First-principles data

When La3Ru8B6 (Fmmm) is measured, the band gap is 0 eV (a metal, no gap).
Q: What does DFT-r2SCAN give for La3Ru8B6 (space group Fmmm)?
A: The calculated VBM–CBM gap is 0.00 eV.

Q: What does DFT-r2SCAN give for Si3H4 (space group I-4m2) (ISPIN = 1)?
A: The calculated VBM–CBM gap is 2.70 eV.

Q: What does r2SCAN, intrinsic part, bands filled at 300 K give for Pd4Au6Po4Te7 (space group C2/m)?
A: The spin-Hall conductivity (SHC) at the r²SCAN level is 734 ħ/e S/cm and the r²SCAN intrinsic SHC for a spin current polarized along its flow direction is 394 ħ/e S/cm.

Task: estimate the r2SCAN+rVV10 result for Tl2PdAs4Se8 (space group P-1).
Answer: ΔEf -0.17 eV per atom